Formula  Space group  System  experiment  Functional  Remark  Result
CoNi₇  P6̄m2, #187  neutral vacant nickel site (VNi) (site 3 of 3), 24-atom cell  -  r2SCAN  -  electronic density of states near the Fermi level (within about 0.4 eV) 1.284 states/eV per atom; spin polarization near the Fermi level -77.41 %; total spin moment per cell 20.65 Bohr magnetons; max. atomic spin moment ms 2.096 Bohr magnetons
Sn2O3  C2/m  neutral Sn vacancy (3-fold site), 30-atom cell, O-rich  -  BLYP  doubtful: it includes the strain energy of another functional's geometry  E_form -0.3 eV
HfAuCuZn  F4̄3m, #216  -  -  PBEsol  -  lowest q = 0 optical phonon frequency ν_opt (minus sign if imaginary) 111.0 1/cm
yttrium hexaboride  Pm3̄m, #221  -  -  WC  -  electronic density of states near the Fermi level (within about 0.4 eV) 0.123 states/eV per atom
Heusler MnCo₂Ge  -  -  -  r2SCAN  doubtful: the average over energy may be far from the value at the Fermi level itself, and can even change the other way  spin polarization near the Fermi level 56.76 %
Fr₅HF₄  I4/m, #87  neutral vacant francium site (VFr) (next to 4 F and 2 H), 30-atom cell  -  HSE06  -  mean outward displacement of first-shell atoms from the defect site 0.379 angstrom; maximum host-atom displacement Δr_max 0.416 angstrom
MgHg₂Zn₂Te₅(100) surface  I4̄m2, #119  4.5 Å film  -  HSEsol  -  ionization energy 5.6 eV
Ni₂Co₃Cu₃Al₈  Amm2, #38  -  -  PBEsol  -  E_form -0.5 eV atom⁻¹
cubic perovskite potassium zinc fluoride  -  barium substitutional on potassium (BaK), 1 in 8  -  LDA  -  calculated largest spacing between adjacent energy levels near the Fermi level 3.450 eV; calculated gap between the highest occupied and lowest unoccupied levels 0.000 eV
SrRh₆Ge₃Si  P6̄m2, #187  neutral silicon antisite on the rhodium site (SiRh) (5-fold site), 33-atom cell  -  HSE06  -  electronic density of states near the Fermi level (within about 0.4 eV) 0.291 states/eV per atom
CaYPt₄Sn₂  P6̄m2, #187  neutral vacant tin site (VSn), 32-atom cell, from the pure elements  -  PBEsol  -  E_form 2.9 eV
PtNi₂  -  (001) film, about 11 Å thick, with Cu for the outermost Ni  -  HSE12s  doubtful: the cells may be in different spin or electronic states, so their differences needn't come from the stated change  electronic density of states near the Fermi level (within about 0.2 eV) 0.309 states/eV per atom; spin polarization near the Fermi level -31.43 %; max. atomic spin moment ms 0.988 Bohr magnetons
monoclinic lanthanum niobate  -  -  optical gap = 4.35 eV (from a fit that allows for excitons, at an unstated temperature, by diffuse reflectance, on a powder)  B3PW91  -  calculated largest spacing between adjacent energy levels near the Fermi level 5.683 eV; calculated gap between the highest occupied and lowest unoccupied levels 5.683 eV
Nb₄Ru₈Li₃In  Pm3̄m, #221  -  -  PET-MAD-S 1.6 (machine-learned potential)  -  aggregate shear-wave velocity VS 3.146 km/s; θD^el 426.9 K
Ti₄MoCo₃  P4/mmm, #123  -  -  HSE12  -  electronic density of states near the Fermi level (within about 0.2 eV) 0.577 states/eV per atom
TiSnSSe3  Pm  -  -  r2SCAN+D3(BJ)  -  average volume per atom 24 Å³ per atom
AuAl(0001) surface  P6₃/mcm, #193  7.1 Å film  -  HSE06  doubtful  electronic density of states near the Fermi level (within about 0.2 eV) 0.299 states/eV per atom
Mg₆AuBi₂(101̄0) surface  P6̄2m, #189  19.8 Å film  -  r2SCAN  -  E_surf 0.5 J m-2
MnFe₃Ni₈  F222, #22  -  -  r2SCAN  -  electronic density of states near the Fermi level (within about 0.4 eV) 0.680 states/eV per atom; spin polarization near the Fermi level -57.33 %; max. atomic spin moment ms 3.563 Bohr magnetons
Ti₅Ta₃N₄  P4mm, #99  niobium substitutional on titanium (NbTi) (site 1 of 5), 1 in 20  -  r2SCAN  -  ΔE_sub 0.3 eV
La₃AlO₆  Cmc2₁, #36  selenium substitutional on oxygen (SeO) (site 3 of 4), 1 in 24  -  HSE06  -  ΔE_sub 3.7 eV
Sr₃RhIn₃Sn₂(101̄0) surface  P6̄2m, #189  6.7 Å film  -  HSE06  doubtful: it includes the strain energy of another functional's geometry  E_surf 0.8 J m-2
Bi₂Se₂Te  Immm, #71  -  Bi2Se2Te (alloy, R-3m): band gap = 0.25 eV (ARPES at 10-80 K)  HSE06  -  calculated Eg 0.9 eV
silver aluminium selenide(112̄0) surface  R3̄m, #166  3.7 Å film  -  r2SCAN  -  nearest-neighbor distance averaged over all atoms 2.449 angstrom; vertical distance between the film's topmost and bottommost nuclei 2.349 angstrom; shortest interatomic contact 2.410 angstrom
Ag2CdSiS4  I-42m  (100) surface, 11.0 Å film  -  PBEsol  -  E_vac − E_CBM 5.0 eV
Pb₂Cd₅Te₇  P1, #1  neutral vacant tellurium site (VTe) (site 7 of 7), 28-atom cell, from the pure elements  -  r2SCAN  doubtful: it includes the strain energy of another functional's geometry  E_form 2.1 eV
PbSnSeTe  R3̄m, #166  -  -  SCAN+rVV10  -  calculated largest spacing between adjacent energy levels near the Fermi level 0.250 eV; calculated gap between the highest occupied and lowest unoccupied levels 0.250 eV
La₅AuSn₂  Pbam, #55  antimony substitutional on tin (SbSn), 1 in 8  -  PBEsol  -  ΔE_sub -0.8 eV
Sr₂PbS₃  C2/c, #15  -  -  r2SCAN  -  average volume per atom 27 Å³ per atom
Ta2NbSiC4  P3m1  Ge substituting for C (next to 1 Nb and 3 Ta), 1 in 16  -  r2SCAN  -  electronic density of states near the Fermi level (within about 0.4 eV) 0.361 states/eV per atom
La₃ZrSb₅  P6₃/mcm, #193  neutral vacant antimony site (VSb) (7-fold site), 36-atom cell  -  r2SCAN  -  electronic density of states near the Fermi level (within about 0.4 eV) 0.288 states/eV per atom
Nb3Au2  I4/mmm  Ga substituting for Au, 1 in 10  -  r2SCAN  -  unit-cell parameter a 3.399 angstrom; lattice parameter c 15.24 angstrom; mean dopant–neighbour distance over the 14 closest atoms 3.021 angstrom; change in average atomic volume -0.482 %